HSE06 hybrid DFT gives NbW (Cmmm, #65) (at 5 GPa) a volume of 16.3 Å³ per atom.

r2SCAN+D3(BJ)-ATM predicts that Li2O (P42/mnm) (-2.4% biaxial strain in the (110) plane) has a volume of 8.8 Å³ per atom. As measured, unstrained Li2O (Fm-3m) has a volume of 8.22 Å³/atom (diffraction).

LDA (VWN) gives MgLaIrGe₂ (I4̄m2, #119) a near-Fermi-level density of states (DOS, window half-width ≈ 0.2 eV) of 0.494 states/eV per atom.

HSE06 hybrid DFT gives AgLiCdSiS₄ (I4̄, #82) a volume of 21.5 Å³ per atom.